Calculated properties

Crystal  Space group  System  Method  Calculated bandgap energy [eV]  experiment
tetradymite-type Bi$_{2}$Te$_{2}$Se  R$\bar{3}$m  +0.75% [1$\bar{1}$00] uniaxial strain  optB88-vdW  0.20  unstrained Bi2Te2Se (R-3m): band gap 0.29 eV (maximum of Bi2Te3-Bi2Se3 alloy series, near this composition)
La4Pt3Au  Pmm2  -  DFT-LDA  0.00  -
tetragonal Pd$_{6}$NiBi  P4/mmm  -  WC  0.00  -
Sn4Ge4SeSTe6  Pm  +1% biaxial strain in the (001) plane  r2SCAN meta-GGA  0.57  -
hexagonal tungsten disulphide (WS$_{2}$)  P$\bar{6}$m2  +0.75% equibiaxial strain in (0001)  HSE06+D3  1.70  WS2 (P-6m2): optical gap 2.02 eV (film, 1 layer, photoluminescence band centre)
tetragonal Rh$_{2}$CoAl$_{4}$  P4/mmm  -  PBEsol+DMFT  0.00  -
β-bismuth monoiodide  -  -  DFT-LDA  0.43  band gap 0.14 eV (ARPES on cleaved)
monoclinic B$_{6}$As$_{5}$Sb  Pm  -3% biaxial strain parallel to (100), zero out-of-plane strain  HSE06 hybrid DFT  1.22  -
monoclinic C$_{18}$H$_{14}$N$_{2}$S$_{4}$  P2$_{1}$/c  +0.5% equibiaxial strain in (100)  rVV10  2.12  -
tetragonal Sc$_{5}$PdAl$_{4}$  P4/mmm  -  HSE12+SOC  0.00  -
C30H36Br2N2S4  P-1  -  HSE06+D3  1.28  -
rhombohedral Fe$_{4}$NiGa$_{2}$  R$\bar{3}$m  -0.75% equibiaxial strain in (0001)  DFT (PBEsol)  0.00  -
GaAl2Sb3  P3m1  P3m1 order with 17% unlike pairs  DFT (PBEsol)  0.44  -
SbPbF7  P-1  -  LMBJ  5.79  -
orthorhombic SbSe  Imm2  -  rev-vdW-DF2  0.00  -
monoclinic sodium tin trichloride (NaSnCl$_{3}$)  Pm  -  RS-DDH  5.13  -